{"formula": "hexagonal Mn3O9RbTa", "sg": "P-6c2, No. 188", "xc": "r²SCAN", "maximum local spin moment [μB]": 2.870}
{"formula": "rhombohedral AgCo2Cu", "sg": "R3m, No. 160", "case": "+1% biaxial strain in the (0001) plane", "xc": "SevenNet-0 (machine-learned potential)", "E(ε) − E(0) [meV/atom]": 2.562, "half-trace of the in-plane stress tensor (compression negative) [GPa]": 3.071}
{"formula": "monoclinic protactinium oxytribromide", "sg": "C2/m, No. 12", "xc": "r²SCAN", "remark": "doubtful", "hole effective mass mh* harmonically averaged over directions [m0]": 2.185}
{"formula": "monoclinic Ag2AuSn", "sg": "Pm, No. 6", "xc": "revPBE+D3(BJ)", "mean density of states in a window of roughly ±0.2 eV centred on EF [states/eV per atom]": 0.296}
{"formula": "Pd4GeSi", "sg": "P-6m2", "xc": "PBE", "mean density of states in a window of roughly ±0.2 eV centred on EF [states/eV per atom]": 0.492}
{"formula": "Fe4CuNi2", "sg": "R-3m", "xc": "PBE", "magnetic moment per atom [μ_B/atom]": 1.7}
{"formula": "trigonal GeSe6Sn2", "sg": "P-31m, No. 162", "case": "at 3 GPa", "xc": "PBE+D3(BJ)", "calculated band gap [eV]": 0.0}
{"formula": "SnBi", "sg": "Pm-3m", "xc": "r²SCAN", "formation energy [eV atom⁻¹]": 0.2}
{"formula": "orthorhombic Al4CuRh", "sg": "Cmmm, No. 65", "case": "at 10 GPa", "xc": "PBEsol", "mean density of states in a window of roughly ±0.2 eV centred on EF [states/eV per atom]": 0.383}
{"formula": "trigonal C5Ge3Si5Sn3", "sg": "P3m1, No. 156", "case": "+2% uniaxial strain along [1-100], other dimensions held", "xc": "rev-vdW-DF2", "avg. NN distance rNN [Å]": 2.089, "distance from carbon to the closest atom in its first coordination shell [Å]": 1.862, "largest C–ligand distance in the first coordination shell [Å]": 2.218}
{"formula": "tetragonal ordered Hf2Zr0.5Ti0.5SiO8", "sg": "P-4m2, No. 115", "xc": "PBE", "calculated band gap [eV]": 4.1}
{"formula": "rhombohedral MoTa", "sg": "R-3m, No. 166", "xc": "PBE", "mean density of states in a window of roughly ±0.2 eV centred on EF [states/eV per atom]": 0.964}
{"formula": "rhombohedral ordered Cd0.4Zn0.6S0.6Se0.4", "sg": "R3m, No. 160", "xc": "Stillinger-Weber (force field)", "min. optical phonon freq. at Γ (imag. as negative) [cm^-1]": 43.50}
{"formula": "tetragonal lutetium tantalate", "sg": "P-4m2, No. 115", "xc": "HSE06@PBE", "calculated band gap [eV]": 4.5}
{"formula": "orthorhombic hafnium monosilicide", "sg": "Cmmm, No. 65", "xc": "PBE", "min. optical phonon freq. at Γ (imag. as negative) [cm^-1]": 80.48}
{"formula": "Lu2Ge2O5", "sg": "P-3m1", "case": "at 8 GPa", "xc": "PBE", "unit-cell edge length a [Å]": 3.350, "c lattice constant [Å]": 12.18, "calculated density [g/cm3]": 8.069, "avg. NN distance rNN [Å]": 2.235, "distance from germanium to the closest atom in its first coordination shell [Å]": 2.352, "largest Ge–ligand distance in the first coordination shell [Å]": 2.377}
{"formula": "trigonal Mg3S5TeZn3", "sg": "P3m1, No. 156", "xc": "PET-OMAD-S (machine-learned potential)", "stiffness matrix element C44 [GPa]": 16.51, "VRH Poisson's ratio": 0.343, "longitudinal sound speed in the polycrystalline material [km/s]": 4.989, "polycrystalline transverse sound velocity [km/s]": 2.442, "ΘD (elastic) [K]": 289.9}
{"formula": "Na4SSe", "sg": "P4/mmm", "case": "+2% biaxial strain in the (001) plane, other dimensions held", "xc": "r2SCAN+D3(BJ)", "CBM effective mass [m0]": 0.29}
{"formula": "Ba2ZrTiO6", "sg": "P4/mmm", "xc": "LDA", "calculated band gap [eV]": 2.2, "lab value": "Ba2ZrTiO6 (alloy, Pm-3m): band gap 3.3 eV (diffuse reflectance)"}
{"formula": "tetragonal Au3In4Sn", "sg": "P4mm, No. 99", "xc": "PBE+D3(BJ)", "mean density of states in a window of roughly ±0.2 eV centred on EF [states/eV per atom]": 0.428}
{"formula": "orthorhombic AuNi3", "sg": "Imm2, No. 44", "case": "+1% biaxial strain in the (010) plane", "xc": "PBEsol", "magnetic moment per atom [μ_B/atom]": 0.4, "lab value": "unstrained Ni0.75Au0.25 (alloy, Fm-3m): saturation moment per atom 0.32 μB (quenched solid solution, from saturation magnetisation extrapolated to 0 K)"}
{"formula": "orthorhombic ordered SrZr0.5Ti0.5O3", "sg": "Amm2, No. 38", "case": "started as Amm2", "xc": "MACE-MPA-0 (machine-learned potential)", "V/N [A^3/atom]": 14}
{"formula": "Cs2KAgF6", "sg": "Fm-3m", "xc": "WC", "V/N [A^3/atom]": 19, "lab value": "volume 19.31 Å³/atom (diffraction)"}
{"formula": "orthorhombic ordered PbS0.25Se0.25Te0.5", "sg": "Pmm2, No. 25", "xc": "PBE", "unit-cell edge length a [Å]": 4.465, "b [Å]": 6.385, "c lattice constant [Å]": 8.993, "calculated density [g/cm3]": 7.740, "avg. NN distance rNN [Å]": 3.086}
{"formula": "tetragonal titanium dioxide", "sg": "P42/nmc, No. 137", "xc": "PBE", "formation energy [eV atom⁻¹]": -2.9, "lab value": "TiO2 (TiO2 type): formation enthalpy -3.26 eV/atom"}
{"formula": "rhombohedral ordered Sc0.875Al0.125N", "sg": "R-3m, No. 166", "xc": "PET-OMat-S (machine-learned potential)", "min. optical phonon freq. at Γ (imag. as negative) [cm^-1]": 81.58}
{"formula": "CdHg2Te3", "sg": "C2", "case": "-1.5% uniaxial strain along [100]", "xc": "PBE", "V/N [A^3/atom]": 34}
{"formula": "orthorhombic AgLuSe2", "sg": "P212121, No. 19", "xc": "HSE06@PBE", "calculated band gap [eV]": 2.2}
{"formula": "orthorhombic ordered Co2Hf0.5Ti0.5Ge2", "sg": "Cmmm, No. 65", "xc": "PBE", "V/N [A^3/atom]": 14}
{"formula": "TiNi2Al", "sg": "Fm-3m", "xc": "RPBE", "mean density of states in a window of roughly ±0.2 eV centred on EF [states/eV per atom]": 0.898, "average band velocity magnitude at EF [10⁵ m/s]": 2.800, "Voigt–Reuss–Hill shear modulus [GPa]": 62.50, "VRH-averaged elastic modulus E [GPa]": 164.8, "stiffness matrix element C11 [GPa]": 201.8, "stiffness matrix element C12 [GPa]": 126.5, "lab value": "TiNi2Al (phase not stated): Young's modulus 262.3 GPa (reaction phase in brazed joint, nanoindentation)"}
{"formula": "W4S5Se3", "sg": "Cm", "case": "Cm order with 25% unlike pairs", "xc": "r2SCAN+D3(BJ)", "total energy minus that of the Cm configuration in which 50% of pairs are unlike [meV/atom]": 4.980}
{"formula": "hexagonal ordered W0.25Mo0.75Te2", "sg": "P-6m2, No. 187", "xc": "LDA", "calculated band gap [eV]": 0.7}